DFT results

Formula; Symmetry; Theory; Volume [Å³ per atom]; experimental value
LaMn6Ge6; Cmmm; r2SCAN; 16.6; -
TiHg; P4/mmm; r2SCAN; 18.6; volume = 18.29 Å³/atom (diffraction)
Y3PdO; Cmcm; r2SCAN; 20.8; -
Ra2Ta5O9; P4/mmm; r2SCAN; 13.6; -